Calculated properties

rhombohedral CsClF₆ (space group R-3m, no. 166), uniaxially strained by -2% along [11-20]
functional: SCAN+rVV10
E_strain: 0.470 meV per atom
uniaxial tensile stress (negative in compression): -0.319 GPa

monoclinic CsAgF₅ (space group C2/m, no. 12)
functional: HSE06 hybrid DFT
computed band gap: 0.00 eV

tetragonal BaLiIn₃ (space group I-4m2, no. 119), keeping the BaZnIn₃ lattice
functional: MACE-MPA-0 (machine-learned potential)
remark: without LO-TO splitting
highest-frequency Γ mode without LO–TO splitting: 233 cm-1

orthorhombic Ti₃V₃Mo₂WCo₃ (space group Imm2, no. 44)
functional: SevenNet-0 (machine-learned potential)
volume per atom: 13.9 Å³/atom

trigonal CaMn₂O₈ (space group P-3m1, no. 164)
functional: optB88-vdW
electron effective mass: 1.70 m0

orthorhombic PbZnSnTe₃ (space group Imm2, no. 44)
functional: DFT-LDA
remark: doubtful: it includes the strain energy of another functional's geometry
ΔE_f: -0.22 eV per atom

tetragonal CsCd₄P₂As (space group P4/mmm, no. 123), keeping the CsMg₄P₂As lattice
functional: r²SCANh
computed band gap: 1.22 eV

SrO2 (space group Cmcm)
functional: DFT-LDA
static ε_r: 6.5

orthorhombic PtPd₂Cd (space group Cmmm, no. 65)
functional: PBEsol+DMFT
largest long-lived d-shell local moment in the paramagnetic state: 0.043 μ_B
largest instantaneous d-shell magnetic moment: 0.629 μ_B
quasiparticle mass renormalisation: 1.035

tetragonal RuCuGa₂ (space group P4/mmm, no. 123), keeping the RuIrGa₂ lattice
functional: LDA (VWN)
electronic DOS in a window of about ±0.2 eV centered on the Fermi energy: 0.502 states/eV per atom

monoclinic SrPb₅Te₆ (space group C2/m, no. 12), (010) in-plane biaxial strain of +1.5%
functional: r2SCAN meta-GGA
mean high-frequency relative permittivity: 16.25
mean long-wavelength refractive index: 4.031

orthorhombic Sr₂ZnO₃ (space group Imm2, no. 44)
functional: HSE06 hybrid DFT
remark: doubtful: two programs disagree under PBEsol
computed minimum vertical band gap: 3.607 eV

monoclinic Sr₂Pb₂Ge₂Sb₃As (space group Cm, no. 8)
functional: DFT (PBEsol)
polycrystalline transverse sound velocity: 1.912 km s⁻¹
Θ_D (elastic): 204.8 K

monoclinic ordered Mg₀.₅Hg₀.₅Te (space group C2/m, no. 12)
functional: DFT (PBEsol)
remark: without LO-TO splitting
highest-frequency Γ mode without LO–TO splitting: 221 cm-1

monoclinic gallium tantalate (GaTaO₄) (space group C2/m, no. 12)
functional: HSE06 hybrid DFT
computed minimum vertical band gap: 6.088 eV

Ag2CdSiS4 (space group Pmn21), +2.4% biaxial strain in the (010) plane, other dimensions held
functional: DFT-LDA
computed minimum vertical band gap: 0.754 eV
lab value: unstrained Ag2CdSiS4 (Pmn21): band gap 2.56 eV (powder, diffuse reflectance)

rhombohedral Lu₆TeS₁₂ (space group R-3, no. 148)
functional: PET-OMat-S (machine-learned potential)
remark: without LO-TO splitting
highest-frequency Γ mode without LO–TO splitting: 326 cm-1

tetragonal Ca₂MgCrO₆ (space group I4/m, no. 87)
functional: DFT (PBEsol)
theoretical density: 3.942 g/cm³
⟨d_NN⟩: 1.951 angstrom
unit-cell edge length a: 5.259 angstrom
lattice parameter c: 7.691 angstrom
average Ca-site bond length (12 nearest neighbors): 2.675 angstrom

hexagonal Hf₂CSb (space group P6₃/mmc, no. 194)
functional: r2SCAN meta-GGA
unit-cell edge length a: 3.424 angstrom
lattice parameter c: 13.67 angstrom
theoretical density: 11.75 g/cm³
⟨d_NN⟩: 2.475 angstrom

Mg2Sb3As (space group C2)
functional: HSE12s
remark: doubtful
hole effective mass (harmonic mean over directions): 0.224 m0

Al3As2Sb (space group I-4m2), at 2 GPa
functional: HSEsol
computed band gap: 1.63 eV

hexagonal AuCu₆Si (space group P-6m2, no. 187)
functional: TM
remark: doubtful: it includes the strain energy of another functional's geometry
ΔE_f: -0.07 eV per atom

tetragonal Rb₂GaH₅ (space group I4mm, no. 107)
functional: WC
frequency of the lowest Γ-point optical mode (negative values denote imaginary frequencies): -257.7 cm-1

tetragonal ordered Ti₀.₅Hf₀.₅Ir (space group P4/mmm, no. 123)
functional: r2SCAN meta-GGA
volume per atom: 16.0 Å³/atom

orthorhombic MgSnPAs (space group I2₁2₁2₁, no. 24)
functional: DFT (PBEsol)
polycrystalline transverse sound velocity: 2.444 km s⁻¹
Θ_D (elastic): 274.4 K

rhombohedral Ba₂TeI₂ (space group R-3m, no. 166)
functional: RPA@r²SCAN
ΔE_f: -2.15 eV per atom

hexagonal Ni₂Co₃Pd (space group P-6m2, no. 187), (11-20) in-plane biaxial strain of -1%
functional: HSE06 hybrid DFT
remark: doubtful: the run may have ended in a false, metastable or unconverged electronic or spin state
volume per atom: 12.5 Å³/atom

tetragonal Sc₃Pd₂Pt (space group P4/mmm, no. 123)
functional: DFT (PBEsol)
volume per atom: 17.4 Å³/atom

Cs3Rb2LiSb2 (space group R-3m)
functional: rev-vdW-DF2
computed band gap: 0.74 eV

monoclinic ordered Mg₀.₇₅Hg₀.₂₅O (space group C2/m, no. 12)
functional: DFT (PBEsol)
remark: doubtful
static ε_r: 19.8

wurtzite zinc oxide, [0001], [11-20] shear strain component = +4.5%
functional: r2SCAN meta-GGA
computed band gap: 1.20 eV
lab value: unstrained ZnO (P63mc): band gap 3.2 eV (300 K)

rhombohedral tin disulfide (SnS₂) (space group R-3m, no. 166), uniaxially strained by +1.5% along [1-100]
functional: PBEsol0
computed band gap: 2.75 eV
lab value: SnS2 (P-3m1): band gap 2.28 eV (single crystal, p-type, halogen-free vapor transport, 5% excess sulfur)